DFT results

Task: estimate the HSEsol result for AgSbF2Br2 in Pmn21.
Answer: calculated energy band gap 3.05 eV

Q: What does LDA give for PdCo in R-3m, no. 166 (-1.5% [0001] uniaxial strain)?
A: The DOS within ~0.2 eV of EF is 1.122 states/eV per atom, the mean magnitude of the group velocity on the Fermi surface is 3.496 10⁵ m/s, the spin polarization P close to the Fermi level is -73.90 % and the largest local spin magnetic moment μ_spin is 1.855 Bohr magnetons.
As measured, unstrained Co0.5Pd0.5 (alloy, Fm-3m) has an ordered moment of 1.97 μB (for Co, magnetic diffuse neutron scattering).

Q: What does rev-vdW-DF2 give for orthorhombic ZnSnN2 in Pna21 (remark: doubtful: the gap is so narrow that the bands may be crossed or inverted)?
A: The calculated energy band gap is 0.09 eV.

Q: What does PBEsol give for Mn5Si3 in P63/mcm (+2% uniaxial strain along [11-20], other dimensions held)?
A: The average distance from each atom to its closest neighbor is 2.296 angstrom, the smallest first-neighbour distance of silicon is 2.292 angstrom and the longest Si–neighbour distance in the first coordination sphere is 2.709 angstrom.

Q: What does PET-MAD-S 1.6+D3(BJ) (machine-learned potential) give for ordered RuGe0.75Sn0.25 in R3, no. 146?
A: The lowest ω_opt(Γ) (< 0 if imaginary) is 101.7 1/cm.

Q: What does TPSS give for ordered Hf0.75Ti0.25N in Cmmm, no. 65?
A: The DOS within ~0.2 eV of EF is 0.354 states/eV per atom.

Q: What does GFN1-xTB (tight binding) give for WMo3S5Se3 in Cm (+0.75% biaxial strain in the (100) plane) (remark: doubtful: it relaxed to a cell whose proportions differ from the given one's by over 8%)?
A: The strain energy is 1.163 meV atom⁻¹ and the mean in-plane stress σ∥ (positive = tensile) is 1.344 GPa.

Q: What does rSCAN give for a nanosheet of GaS?
A: The ionisation energy is 6.55 eV.

Q: What does WC give for In2ZnLu2Li in P-6m2, no. 187?
A: The calculated energy band gap is 0.00 eV.

Q: What does PET-MAD-S 1.6 (machine-learned potential) give for CaBa2As2 in Cmc21, no. 36 (+3.6% biaxial strain parallel to (001))?
A: The cell volume per atom is 37.3 Å³/atom.

Q: What does PBEsol give for Cr2CaBaO6 in P4/mmm, no. 123 (NM calculation)?
A: The cell volume per atom is 10.9 Å³/atom.

Task: estimate the PBE+U result for Ga8Au3Gd3 in Immm, no. 71.
Answer: largest local spin magnetic moment μ_spin 6.940 Bohr magnetons

Task: estimate the LDA result for BaCdAsF in P4/nmm (remark: doubtful).
Answer: mean clamped-ion dielectric constant 8.625 and direction-averaged n(0) 2.937

Task: estimate the PBEsol result for InCu2GaO4 in P-3m1.
Answer: formation energy from the elements -1.25 eV/atom

Q: What does PBE give for ZnSe (+0.5% biaxial strain parallel to (001)) (remark: doubtful)?
A: The low-frequency dielectric constant is 11.0.
Experimentally, unstrained ZnSe (zincblende, F-43m) has a static permittivity of 9.2.

Task: estimate the rev-vdW-DF2 result for NbPtP2F2 in P3m1 (at 1.5 GPa).
Answer: DOS within ~0.2 eV of EF 0.508 states/eV per atom

Task: estimate the LDA result for ZnHgSTe in R3m, no. 160 (pressurized to 8 GPa) (remark: without LO-TO splitting).
Answer: highest optical phonon frequency at Γ 375 1/cm

Q: What does PBE give for ZrCo2Si2 in I4/mmm, no. 139?
A: The DOS within ~0.2 eV of EF is 0.535 states/eV per atom.

Q: What does GLLB-SC give for a nanosheet of SnS2 (uniaxial strain of -1.6% parallel to the shortest primitive vector)?
A: The calculated Eg^dir is 2.973 eV.

Task: estimate the PBE result for brookite TiO2 in Pbca, no. 61 (under biaxial strain of +1.6% in the (010) plane, other dimensions fixed).
Answer: average distance from each atom to its closest neighbor 1.884 angstrom, smallest first-neighbour distance of oxygen 1.862 angstrom and longest O–neighbour distance in the first coordination sphere 2.138 angstrom

Task: estimate the HSE06@PBE result for beta-Si3N4 (+2.25% [0001] uniaxial strain).
Answer: calculated Eg^dir 5.601 eV
Experiment gives unstrained Si3N4 (γ, spinel, Fd-3m) a band gap of 5.05 eV (direct).

Q: What does LDA give for Cu7Mo6 in R-3m, no. 166 (+3% biaxial strain parallel to (0001))?
A: The DOS within ~0.4 eV of EF is 0.806 states/eV per atom, the strain energy is 29.65 meV atom⁻¹ and the mean in-plane stress σ∥ (positive = tensile) is 11.78 GPa.

Q: What does LDA give for AuCu3-type In3Sc?
A: The cell volume per atom is 21.3 Å³/atom.
Experiment gives it a volume of 22.18 Å³/atom (diffraction).

Q: What does PET-OMat-S (machine-learned potential) give for VMoAs2 in P3m1?
A: The cell volume per atom is 15.8 Å³/atom.

Task: estimate the SevenNet-l3i5 (machine-learned potential) result for TiZrSr2O6 in I4/m, no. 87.
Answer: structural energy difference relative to the Pmm2 form -24.15 meV atom⁻¹

Q: What does PBEsol give for ZrCe3O8 in C2/m, no. 12 (remark: doubtful)?
A: The reciprocal of the direction-averaged inverse hole effective mass is 1.742 m0.

Q: What does PBEsol give for Ti2TaNbRu4 in P4/mmm (+1.6% biaxial strain in the (001) plane)?
A: The strain perpendicular to the (001) plane is -2.055 %.

Task: estimate the revPBE result for SbVO4 in Cmmm, no. 65 (same cell size and shape as SbNbO4).
Answer: calculated energy band gap 0.00 eV

Task: estimate the PBE result for Ni3Dy2Si5 in Ibam, no. 72.
Answer: lattice constant a 9.576 angstrom, unit cell dimension b 11.13 angstrom and length of lattice vector c 5.637 angstrom
Measurements on it find a = 9.527, b = 11.058, c = 5.615 Å (polycrystal, 15 K, neutron powder diffraction just above the Néel point, on the paper's own axes).

Q: What does PBE+D3(BJ) give for wurtzite InSb in P63mc, no. 186?
A: The arithmetic mean of the Voigt and Reuss shear moduli is 19.12 GPa, the Young's modulus (Voigt–Reuss–Hill average) is 49.66 GPa, the elastic tensor component C11 is 68.78 GPa, the elastic tensor component C12 is 30.97 GPa, the elastic tensor component C13 is 22.00 GPa and the elastic tensor component C33 is 82.84 GPa.
Experimentally, InSb (F-43m) has a shear modulus of 22.1 GPa (isotropic average of measured elastic constants). Experimentally, InSb (zincblende, F-43m) has a Young's modulus of 61.9 GPa (isotropic polycrystal average).

Q: What does PBE give for w-BN in P63mc?
A: The incompressibility is 372 GPa.
When it is measured, the bulk modulus is 400 GPa (wurtzite, 300 K).

Task: estimate the PBE result for a nanosheet of ordered SnS1.5Se0.5 (remark: doubtful).
Answer: ionisation energy 6.10 eV